Calculated properties

Ta₂NbN₃ (Imm2), uniaxial strain ∥ [010]: -2.25%; PBEsol; cell length a 2.941 Å; b-axis lattice constant 16.82 Å; c-axis lattice parameter 5.094 Å; mass per unit volume 13.09 g/cc; mean nearest-neighbour (NN) spacing 2.198 Å; shortest N–neighbor distance in the first coordination shell 2.192 Å
BeZnSTe (Cm), (001) biaxial strain, ε = +1.6%; PBEsol; average electron effective mass 0.45 m_0
ordered W₀.₅Mo₀.₅Te₂, 2D sheet, biaxially strained in plane by +1.6%; HSE06@PBE; calculated smallest direct gap 1.532 eV
NaPAsI (Pmm2), lattice parameters set to AgPAsI values; r2SCAN+rVV10; calculated bandgap 0.00 eV
high tridymite (SiO₂), strained +2.25% in shear between [0001] and [1-100]; PBE; strain energy Es 1.226 meV per atom; σ_shear 1.020 GPa
InAl₂As₃ (I-4m2); LDA (remark: without LO-TO splitting); highest-frequency Γ mode without LO–TO splitting 372 cm⁻¹
MgZn₂Te₃ (P-4m2); PBEsol; V/N 29.7 A^3/atom
W2MoSi6 (C222), +1.6% biaxial strain in the (100) plane; MACE-MPA-0 (machine-learned potential); strain energy Es 13.12 meV per atom; mean in-plane stress (negative in compression) 9.416 GPa
W4S3Se4Te (Cm), -1.6% uniaxial strain along [010]; r2SCAN+D3(BJ); directionally averaged hole effective mass (harmonic mean) 0.889 m_0; strain energy Es 3.483 meV per atom; stress along the uniaxial loading direction (positive for tension) -3.445 GPa
ordered GeS₁.₅Se₀.₅ (P3m1); MACE-MPA-0+D3(BJ) (machine-learned potential) (remark: doubtful: the cell is unstable against strain in DFT); shear modulus (VRH average) 18.35 GPa; E_Hill 47.74 GPa; C11 135.7 GPa; C12 56.41 GPa; C13 10.71 GPa; C33 33.52 GPa
YScInN₃ (I4mm), (100) biaxial strain, ε = -1%; PBE; wavenumber of the lowest-lying optical phonon at the Brillouin zone centre (negative if imaginary) 90.90 cm⁻¹
InN; r2SCAN+D3(BJ); V/N 15.5 A^3/atom [measured: volume = 15.39 Å³/atom (diffraction)]